Simulation summary

Compound, Space group, Method, Result, expt.
C15 GdRh2, -, vdW-DF2, formation enthalpy -0.77 eV per atom, "formation enthalpy -196 kJ/mol (give or take 0.017, by direct synthesis calorimetry)"
spinel Co3S4, -, vdW-DF2, formation enthalpy -0.49 eV per atom, formation enthalpy -358.99 kJ/mol (298 K)
BaFe12O19, P63/mmc, DFT-HSE06, calculated direct gap E_g^dir 3.15 eV, -
Ba5 Nb4 O15, No. 164, SCAN, cell volume per atom 14.3 Å³ per atom, "volume 14.28 Å³/atom (298 K, diffraction)"
Eu1 K1 P1 Se4, No. 11, r2SCAN0, formation enthalpy -1.23 eV per atom, -
zinc-blende AlAs, No. 216, vdW-DF2, zone-center TO phonon frequency 329 cm-1, zone-centre TO phonon 364 cm⁻¹ (300 K)
triclinic CuWO4, P-1, PBE0, cell volume per atom 11.4 Å³ per atom, volume 11.10 Å³/atom (diffraction)
wittichenite BiCu3S3, -, B3LYP, cell volume per atom 21.9 Å³ per atom, volume 19.26 Å³/atom (diffraction)
tellurantimony (Sb2Te3), -, optB86b-vdW, polycrystalline shear modulus G 22.1 GPa; E (polycrystalline average) 54.7 GPa; isotropic Poisson's ratio 0.239; stiffness matrix element C11 75.5 GPa; stiffness matrix element C12 18.4 GPa; stiffness matrix element C13 23.9 GPa, "shear modulus 18 GPa (polycrystal, 300 K, resonant ultrasound), Young's modulus 45 GPa (polycrystal, 300 K, resonant ultrasound)"
chalcopyrite-type ZnSnP2, -, HSE06+D3, NAC-corrected ω_max at Γ 384 cm-1, -
alpha-WCl6, -, r2SCAN-L, cell volume per atom 27.1 Å³ per atom, volume 25.50 Å³/atom (diffraction)
A15 Nb3Au, -, DFT-r2SCAN, cell volume per atom 17.8 Å³ per atom, volume 17.56 Å³/atom (diffraction)